Simulation summary

Calculations on beta-SiC with WC+SOC yield a theoretical direct gap Eg,dir of 4.470 eV. In experiments on it, the smallest direct gap is 6.0 eV (cubic, 300 K). With r2SCANh, we obtain for wurtzite CdTe a theoretical direct gap Eg,dir of 1.617 eV. Measurements on CdTe (P63mc) find a band gap of 1.47 eV (film, UV-Vis absorption).